PBEsol run on lanthanum copper oxysulfide (LaCuOS) (No. 129), (001)-plane biaxial strain: -2% finished: unit cell dimension a = 3.857 angstrom, c-axis length = 8.564 angstrom, density ρ = 6.529 g/cm3, average nearest-neighbour interatomic distance = 2.347 angstrom, d_min(S–first shell) = 2.370 angstrom, longest center-to-vertex distance in the S coordination polyhedron = 2.370 angstrom [experiment: unstrained LaCuOS (P4/nmm): a = 3.999, c = 8.522 Å (polycrystal, X-ray diffraction); unstrained LaCuOS (P4/nmm): density 6.14 g/cm³ (measured density)]
PBE+D3(BJ) run on Ag2Mg3Te4 (No. 215) finished: volume per atom = 31 Å³/atom
PBEsol run on PbSe, sheet finished: theoretical direct gap Eg,dir = 1.148 eV
PET-MAD-S 1.6 (machine-learned potential) run on Ta2W3VC6 (Cm), -1% biaxial strain in the (010) plane finished: volume per atom = 10 Å³/atom
PBE run on HfO6SnZr (No. 156) finished: density ρ = 8.031 g/cm3, average nearest-neighbour interatomic distance = 2.200 angstrom, unit cell dimension a = 3.575 angstrom, c-axis length = 9.047 angstrom, mean bond length between the Sn site and its 8 nearest neighbours = 2.221 angstrom
PBEsol run on Co2NiRh (No. 156), at the lattice parameters of RuRhCo2 finished: average nearest-neighbour interatomic distance = 2.488 angstrom, mean bond length between the Ni site and its 12 nearest neighbours = 2.583 angstrom
PBE run on Co4In9La11 (No. 65) finished: magnetic moment per atom = 0.0 μB per atom
PBEsol run on Mn3Co3Ni2 (P4mm) (remark: doubtful) finished: unit cell dimension a = 3.459 angstrom, c-axis length = 6.969 angstrom, density ρ = 9.140 g/cm3, average nearest-neighbour interatomic distance = 2.434 angstrom
PBEsol run on Cu2GaSr (No. 166), uniaxial strain ∥ [0001]: -1% finished: volume per atom = 20 Å³/atom [experiment: unstrained Cu2GaSr (R-3m): volume 20.96 Å³/atom (diffraction)]
r²SCAN+D3(BJ) run on B2NP (No. 156), under 6 GPa pressure finished: volume per atom = 9 Å³/atom
r²SCAN run on CRuW (No. 160) finished: theoretical energy gap = 0.0 eV
r²SCAN run on Hf2N5Ti3 (No. 139) finished: formation energy from the elements = -2.0 eV per atom
PBE run on Co2InSm6 (No. 71) finished: volume per atom = 27 Å³/atom
PBEsol run on double perovskite Ba2CaO6Te, under 12 GPa pressure finished: volume per atom = 14 Å³/atom
PBEsol run on CNTaV (No. 160) finished: volume per atom = 10 Å³/atom
PBEsol run on Al2Au (No. 140) finished: volume per atom = 17 Å³/atom [experiment: Al2Au (Fm-3m): volume 18.00 Å³/atom (diffraction)]